Within GGA-PBEsol, a nanosheet of Bi₂SSeTe (strained -0.75% along both in-plane axes) is found to have a lowest zone-center optical phonon frequency (negative if imaginary) of 43.11 cm⁻¹. Within PBE0@PBE, the hafnium zirconium sulfide Hf₂ZrS₆ (space group #12) ((001) plane strained biaxially by -4.5%, remaining dimensions unchanged) is found to have a calculated bandgap of 1.70 eV. LiVF3 (space group R-3) (+1% biaxial strain in the (0001) plane) was studied in WC (remark: doubtful), where its electron effective mass equals 4.72 m_0. Within optB88-vdW, ordered GaP₀.₂₅As₀.₇₅ (space group #160) is found to have a direction-averaged hole mass m_h (harmonic mean) of 0.099 m_0. the calcium ruthenium germanide CaRu₂Ge₂ (space group #139) was studied in MACE-MPA-0 (machine-learned potential), where its ΔE_f equals -0.52 eV atom⁻¹. CuAl₂ (copper dialuminide) (space group #139) (-1.2% biaxial strain parallel to (001)) was studied in r²SCAN, where its cell length a equals 2.712 Å, its lattice parameter c equals 11.40 Å, its volumetric mass density equals 4.657 g/cm^3, its nearest-neighbor distance averaged over all atoms equals 2.610 Å, its minimum first-shell distance around Al equals 2.610 Å and its maximum distance from Al to its first-shell neighbors equals 2.886 Å. In the lab, unstrained CuAl2 (θ' (tetragonal), I4/mmm) shows a = 4.04 Å. In the lab, unstrained CuAl2 (khatyrkite, I4/mcm) shows a density of 4.42 g/cm³ (calculated from X-ray cell, natural crystal with minor Zn). Sn₂Si₄CGe₅ (space group #8) (P = 4 GPa) was studied in GGA-PBE, where its DOS within ~0.4 eV of E_F equals 0.133 states/eV per atom. Within SCAN, intermetallic PbGa (space group #166) is found to have a ΔE_f of 0.18 eV atom⁻¹. Ti3IrSi4 (space group Pm) (-1.5% uniaxial strain along [100]) was studied in r²SCAN+D3(BJ)-ATM, where its DOS within ~0.2 eV of E_F equals 0.525 states/eV per atom, its E_strain equals 2.488 meV/atom and its uniaxial normal stress (compression negative) equals -3.651 GPa. Within rSCAN, rutile germanium oxide (space group #136) is found to have a volume per atom of 9.3 Å^3/atom. Measurements on GeO2 (P42/mnm) find a volume of 9.21 Å³/atom (diffraction). ordered ZnZr₀.₅Ti₀.₅O₃ (space group #12) (+1% biaxial strain parallel to (001)) was studied in PET-OMat-S (machine-learned potential), where its E_strain equals 1.648 meV/atom and its mean in-plane stress σ_∥ (positive = tensile) equals 2.074 GPa. antiperovskite La₃AlN (space group #221) was studied in MACE-MPA-0 (machine-learned potential), where its volume per atom equals 25.9 Å^3/atom. ordered Sc₀.₅In₀.₅N (space group #166) was studied in LDA, where its direction-averaged hole mass m_h (harmonic mean) equals 0.410 m_0. Within HSEsol, the barium lead titanium oxide BaPbTi₂O₆ (space group #107) is found to have a calculated bandgap of 3.13 eV. Within PET-OMAD-S (machine-learned potential), ordered Sc₀.₆Ga₀.₄N (space group #12) (remark: without LO-TO splitting) is found to have a top zone-centre optical mode of 618 cm⁻¹. Within GGA-PBE, the zirconium molybdenum silicide ZrMoSi₄ (space group #3) is found to have a minimum first-shell distance around Zr of 2.645 Å and a maximum distance from Zr to its first-shell neighbors of 3.333 Å. Within HSE, ordered PbZr₀.₅Ti₀.₅O₃ (space group #123) is found to have a calculated direct band gap of 3.323 eV. Within HSE06@PBE, ordered W₀.₂₅Mo₀.₇₅STe (space group #6) (-1.5% biaxial strain parallel to (001)) is found to have a calculated direct band gap of 1.407 eV. intermetallic PtPdGa₂ (space group #123) was studied in GGA-PBEsol, where its bulk modulus K equals 176 GPa. Within GGA-PBE, CoCuAl2 (space group P4/mmm) is found to have a DOS within ~0.2 eV of E_F of 0.484 states/eV per atom and a mean Fermi speed of 4.357 10⁵ m/s. ZrTiS4 (space group P4/nbm) (started as Pban) was studied in r²SCAN+rVV10, where its calculated bandgap equals 0.53 eV. Within PET-OMat-S (machine-learned potential), ZrTiGe2 (space group Amm2) (-0.75% uniaxial strain along [100]) is found to have a volume per atom of 17.8 Å^3/atom. Within GGA-PBE, the indium yttrium aluminum nitride InYAl₂N₄ (space group #6) is found to have a direction-averaged hole mass m_h (harmonic mean) of 1.365 m_0. Ga₇P₄As₃ (space group #146) ((0001) plane strained biaxially by +1%, remaining dimensions unchanged) was studied in GGA-PBEsol (remark: without LO-TO splitting), where its top zone-centre optical mode equals 361 cm⁻¹. Within SevenNet-l3i5 (machine-learned potential), ordered Ta₀.₇₅Nb₀.₂₅Ir (space group #139) is found to have a shear modulus (VRH average) of 60.90 GPa, a VRH-averaged elastic modulus E of 170.1 GPa, a stiffness matrix element C11 of 336.2 GPa, a stiffness matrix element C12 of 238.1 GPa, a stiffness matrix element C13 of 245.1 GPa and a stiffness matrix element C33 of 341.6 GPa. CsBaI3 (space group Pm-3m) was studied in GGA-PBEsol, where its calculated bandgap equals 3.44 eV. the lanthanum yttrium lutetium oxide La₂YLuO₆ (space group #6) was studied in MACE-MPA-0 (machine-learned potential) (remark: without LO-TO splitting), where its top zone-centre optical mode equals 507 cm⁻¹. Si₂N₂O (disilicon dinitride oxide) (space group #36) ((010) plane strained biaxially by +3.6%, remaining dimensions unchanged) was studied in MACE-MPA-0 (machine-learned potential), where its E_strain equals 36.91 meV/atom and its mean in-plane stress σ_∥ (positive = tensile) equals 12.92 GPa. Co2Ni (space group Cm) (+3% uniaxial strain along [001], other dimensions held) was studied in vdW-DF-cx, where its magnetization M equals 1.31 μB per atom. Within LDA, In₂BSbAs₂ (space group #44) (-0.75% biaxial strain parallel to (001)) is found to have an E_strain of 0.935 meV/atom and a mean in-plane stress σ_∥ (positive = tensile) of -0.844 GPa. Within PET-OMAD-S (machine-learned potential), the lead niobium zirconium oxide Pb₂NbZrO₆ (space group #225) (uniaxial [110] strain of +1.5%) is found to have a volume per atom of 13.7 Å^3/atom. CoAl (cobalt monoaluminide) (space group #166) was studied in PET-OMat-S (machine-learned potential), where its relative energy E_rel vs. the CsCl-type polymorph equals 346.9 meV/atom.